At the MACE-MPA-0 (machine-learned potential) level, Hg4ZnSe4Te (space group Imm2, No. 44) shows a V/N of 30.8 Å3/atom.

According to PET-OMAD-S (machine-learned potential), Pb7Sn3 (space group C2/m, No. 12) (biaxially strained by +2% in the (001) plane) has a V/N of 29.3 Å3/atom.

According to mBEEF, calcium fluoride (space group Fm-3m, No. 225) has a V/N of 14.0 Å3/atom. Measurements on it find a volume of 13.59 Å³/atom (298 K, diffraction).

At the PBEsol level, Ti2Cd (space group Fmmm) shows a V/N of 17.6 Å3/atom. Measurements on Ti2Cd (I4/mmm) find a volume of 18.36 Å³/atom (diffraction).

According to TM, TiPtSi (space group F-43m) has a V/N of 16.6 Å3/atom.

According to MACE-MPA-0 (machine-learned potential), BaRuRhP2 (space group I-4m2, No. 119) has a V/N of 20.3 Å3/atom.

According to r2SCAN, ZrV3B8 (space group P6/mmm, No. 191) has a V/N of 8.4 Å3/atom.

At the OFR2 level, Pd2AuZn3 (space group P4/mmm, No. 123) (under 10 GPa) shows a V/N of 13.5 Å3/atom.

At the r2SCAN level, Hf2ZrRh (space group P4/mmm, No. 123) shows a V/N of 19.8 Å3/atom.

According to optB88-vdW, K2TlAsCl6 (space group R3, No. 146) (biaxially strained by +0.8% in the (11-20) plane) has a V/N of 31.5 Å3/atom.

According to PBEsol, Ga3B2P5 (space group Imm2) has a V/N of 16.3 Å3/atom.

According to LDA, Ca4NPTe (space group Cmcm, No. 63) has a V/N of 23.0 Å3/atom.